Simulation summary

According to B3LYP, LiCuS (P6<sub>3</sub>/mmc, hexagonal) has a calculated minimum direct band gap of 2.510 eV.
At the PET-OMat-S (machine-learned potential) level, CoPtSi2 (Pmc21) (remark: without LO-TO splitting) shows a maximum zone-center phonon frequency (no LO-TO splitting) of 408 cm-1.
At the DFT-PBEsol level, FeB-type manganese monoboride shows a DOS within ~0.4 eV of E<sub>F</sub> of 0.588 states/eV per atom, a spin polarisation near the Fermi level of 21.86 % and a highest spin moment of any atom of 1.692 μB.
At the DFT-PBEsol level, the (110) surface of potassium hydrogen sulfide (KHS) (P2<sub>1</sub>/m, monoclinic) (9.5 Å thick) shows a γ<sub>surf</sub> of 0.12 J/m².
According to DFT-PBEsol, magnesium antimonide (Mg<sub>3</sub>Sb<sub>2</sub>) (Pn-3m, cubic) has a formation energy per atom of -0.24 eV/atom. In experiments on Mg3Sb2 (P-3m1), the formation enthalpy is -240 kJ/mol (298 K, thermochemical tables).
At the DFT-r2SCAN level, SnSi<sub>2</sub>CGe<sub>2</sub> (Cm, monoclinic) shows a DOS within ~0.2 eV of E<sub>F</sub> of 0.142 states/eV per atom.
At the revPBE level, the ordered HgSe<sub>0.4</sub>Te<sub>0.6</sub>(100) surface (C2, monoclinic) (15.4 Å thick) (remark: doubtful: it includes the strain energy of another functional's geometry) shows a γ<sub>surf</sub> of 0.19 J/m².
According to DFT-PBEsol, ZnHfO3 (R3c) has a volume of 11.5 Å^3/atom.
According to DFT-r2SCAN, the CoNiSi<sub>4</sub>(11-20) surface (R-3m, rhombohedral) (5.7 Å thick) has a γ<sub>surf</sub> of 1.81 J/m².
According to DFT-PBEsol, a Sc substitutional on Zr (Sc<sub>Zr</sub>) in ZrTa<sub>2</sub>C<sub>3</sub> (C2/m, monoclinic) (dopant: Sc, 25%) has a DOS within ~0.4 eV of E<sub>F</sub> of 0.271 states/eV per atom.
According to r²SCAN+D3(BJ), neutral antisite Ga on the Te sublattice (Ga<sub>Te</sub>) (site 1 of 2) in ordered GaTe<sub>0.5</sub>Se<sub>0.25</sub>S<sub>0.25</sub> (P3m1, trigonal) (cell size N<sub>atoms</sub> = 32) has a calculated E<sub>gap</sub> (HOMO-LUMO) of 0.000 eV.
According to rev-vdW-DF2, the (110) surface of herzenbergite (tin monosulfide) (3.8 Å thick) has a calculated band gap E<sub>g</sub> of 1.00 eV. As measured, bulk SnS (orthorhombic layered, Pnma) has a band gap of 1.15 eV (80 K, optical absorption).
At the DFT-r2SCAN level, the VWCo<sub>2</sub>Si<sub>2</sub>(010) surface (Pmc2<sub>1</sub>, orthorhombic) (13.6 Å thick) shows an E<sub>vac</sub> − E<sub>F</sub> of 4.46 eV.
According to DFT-PBEsol, the ordered Sn<sub>0.5</sub>Ge<sub>0.5</sub>(0001) surface (R-3m, rhombohedral) (H-capped slab of thickness 21.2 Å) has a slab thickness between the outermost non-H nuclei of 18.23 Å and a d<sub>min</sub> (non-H atoms only) of 2.456 Å.
At the DFT-PBE level, the rutile-type chromium dioxide(100) surface (11.0 Å thick) shows a total magnetic moment per atom of 0.67 μ_B/atom.
At the optB88-vdW level, a neutral N vacancy (V<sub>N</sub>) (site 2 of 8) in ordered Ge<sub>0.5</sub>Si<sub>2.5</sub>N<sub>4</sub> (Pm, monoclinic) (cell size N<sub>atoms</sub> = 28) shows a cell spin magnetic moment of 1 μB and a highest spin moment of any atom of 0.213 μB.
At the DFT-PBE level, a Si substitutional on In (Si<sub>In</sub>) in thortveitite-type indium germanate (C2/m, monoclinic) (sublattice concentration 1/6) shows a substitution energy of -1.37 eV.
According to DFT-r2SCAN, a N substitutional on C (N<sub>C</sub>) in CSi<sub>7</sub> (P-4m2, tetragonal) (sublattice concentration 1/4) (remark: doubtful) has a substitution energy of -0.37 eV.
According to DFT-PBEsol, Au1 Ca4 In1 N2 (Amm2) (remark: doubtful: differences from other cells or methods may come from unequal k-meshes, smearings or other settings) has an incompressibility of 54 GPa.
At the DFT-r2SCAN level, a Mn substitutional on Ga (Mn<sub>Ga</sub>) (site 2 of 2) in YGa<sub>2</sub>N<sub>3</sub> (P3m1, trigonal) (sublattice concentration 1/8) shows a calculated widest band gap in the vicinity of the Fermi level of 0.345 eV and a calculated E<sub>gap</sub> (HOMO-LUMO) of 0.000 eV.
According to DFT-PBEsol, SnSiGe2 (R3m) has a lattice parameter a of 4.120 Å and a c of 20.27 Å.
At the MACE-MPA-0 (machine-learned potential) level, platinum (Pt) (Fm-3m, cubic) shows a volume of 15.7 Å^3/atom. Measurements on it find a volume of 15.08 Å³/atom (diffraction).
At the PBE+D3(BJ) level, the BiSbSe<sub>3</sub>(100) surface (Pnma, orthorhombic) (5.8 Å thick) shows a calculated band gap E<sub>g</sub> of 0.96 eV.
At the GFN1-xTB (tight binding) level, In<sub>4</sub>AlGaN<sub>6</sub> (Cm, monoclinic) shows an incompressibility of 84 GPa.
At the DFT-PBE level, the ordered Hf<sub>0.6</sub>Ti<sub>0.4</sub>N(100) surface (C2/m, monoclinic) (9.1 Å thick) shows a calculated band gap E<sub>g</sub> of 0.00 eV.
At the revTPSS level, a Cl substitutional on Se (Cl<sub>Se</sub>) (6-fold site) in a sheet of ordered Sb<sub>2</sub>Se<sub>1.5</sub>Te<sub>1.5</sub> (sublattice concentration 1/6) (remark: doubtful) shows an E<sub>vac</sub> − E<sub>F</sub> of 4.29 eV.
At the r²SCAN+rVV10 level, the hexagonal close-packed technetium(10-10) surface (14.1 Å thick) shows an E<sub>vac</sub> − E<sub>F</sub> of 4.61 eV. Measurements on Tc (P63/mmc) find a work function of 4.58 eV (polycrystal).
At the GLLB-SC level, ferroelectric lithium tantalate shows a calculated band gap E<sub>g</sub> of 6.27 eV. In the lab, LiTaO3 (R3c) shows a band gap of 4.53 eV (powder, diffuse reflectance).
At the rev-vdW-DF2 level, Ti<sub>2</sub>CTe<sub>2</sub> (Fmmm, orthorhombic) shows a DOS within ~0.4 eV of E<sub>F</sub> of 0.638 states/eV per atom.
At the LAK level, a F substitutional on H (F<sub>H</sub>) in δ-niobium dihydride (sublattice concentration 1/16) shows a DOS within ~0.4 eV of E<sub>F</sub> of 0.292 states/eV per atom.
According to vdW-DF-cx, the PtPdGe<sub>2</sub>(100) surface (Pmn2<sub>1</sub>, orthorhombic) (7.3 Å thick) has an E<sub>vac</sub> − E<sub>F</sub> of 4.78 eV.
According to HSE06@PBE, the tetragonal barium peroxide(001) surface (6.9 Å thick) has an electron affinity χ of 1.48 eV.